{"formula": "Ba2Zn3O4Cl2", "sg": "I4/mmm, no. 139", "xc": "r2SCAN meta-GGA", "theoretical band gap [eV]": 1.42}
{"formula": "Cd2PI", "sg": "I-42d, no. 122", "xc": "r²SCAN+rVV10", "theoretical band gap [eV]": 1.57}
{"formula": "Sr3Sn4Se7", "sg": "C2, no. 5", "xc": "HSE06 hybrid DFT", "theoretical band gap [eV]": 1.15}
{"formula": "MgMo2O7", "sg": "P21, no. 4", "xc": "DD-r²SCANH with spin-orbit coupling", "theoretical band gap [eV]": 7.29}
{"formula": "Sn2OSe", "sg": "Pnma, no. 62", "xc": "HSE06 hybrid DFT", "theoretical band gap [eV]": 1.31}
{"formula": "YAlSi2", "sg": "P-3m1, no. 164", "xc": "r2SCAN meta-GGA", "theoretical band gap [eV]": 0.00}
{"formula": "Na3LuI6", "sg": "C2, no. 5", "xc": "r²SCAN+rVV10", "theoretical band gap [eV]": 3.91}
{"formula": "LiBiO2", "sg": "C2/c", "xc": "HSE06 hybrid DFT", "theoretical band gap [eV]": 3.42}
{"formula": "BiCuOSe", "sg": "P4/nmm, no. 129", "xc": "HSE06 hybrid DFT", "theoretical band gap [eV]": 1.18, "observed": "optical gap 0.8 eV (at room temperature, by diffuse reflectance, on a powder)"}
{"formula": "ScCu2Al", "sg": "Fm-3m", "xc": "GGA-PBE", "theoretical band gap [eV]": 0.00}
{"formula": "SiO(SO4)", "sg": "C2/c, no. 15", "xc": "HSE06 hybrid DFT", "theoretical band gap [eV]": 7.47}
{"formula": "NiTa3S6", "sg": "P6322, no. 182", "xc": "r2SCAN meta-GGA", "theoretical band gap [eV]": 0.00, "observed": "band gap 0 eV (metallic, no gap)"}
{"formula": "BaIr2Sn2", "sg": "I4/mmm, no. 139", "case": "treated as non-magnetic", "xc": "GGA-PBE", "theoretical band gap [eV]": 0.00}
{"formula": "Ca2BeH6", "sg": "Fm-3m, no. 225", "xc": "HSE06 hybrid DFT", "theoretical band gap [eV]": 2.12}
{"formula": "SrCdAs2O7", "sg": "P-1, no. 2", "xc": "DD-r²SCANH with spin-orbit coupling", "theoretical band gap [eV]": 6.22}
{"formula": "CaHfPd2", "sg": "P4/mmm, no. 123", "xc": "r2SCAN meta-GGA", "theoretical band gap [eV]": 0.00}
{"formula": "YCo2Si2", "sg": "I4/mmm, no. 139", "xc": "GGA-PBE", "theoretical band gap [eV]": 0.00}
{"formula": "KNaO", "sg": "Pnma, no. 62", "xc": "HSE06 hybrid DFT", "theoretical band gap [eV]": 4.10}
{"formula": "BaGeO3", "sg": "R-3, no. 148", "xc": "HSE06 hybrid DFT", "theoretical band gap [eV]": 4.92}
{"formula": "Er2Ni2I", "sg": "R-3m, no. 166", "xc": "r2SCAN meta-GGA", "remark": "4f levels left out", "theoretical band gap [eV]": 0.00}
{"formula": "AsPSe3", "sg": "P21/c, no. 14", "xc": "HSE06 hybrid DFT", "theoretical band gap [eV]": 2.15}
{"formula": "BeAu2I4", "sg": "I41/a", "xc": "HSE06 hybrid DFT", "theoretical band gap [eV]": 2.78}
{"formula": "K4CO4", "sg": "C2/c, no. 15", "xc": "HSE06 hybrid DFT", "theoretical band gap [eV]": 4.31}
{"formula": "PbHfSe3", "sg": "Pnma", "xc": "HSE06 hybrid DFT", "theoretical band gap [eV]": 1.57}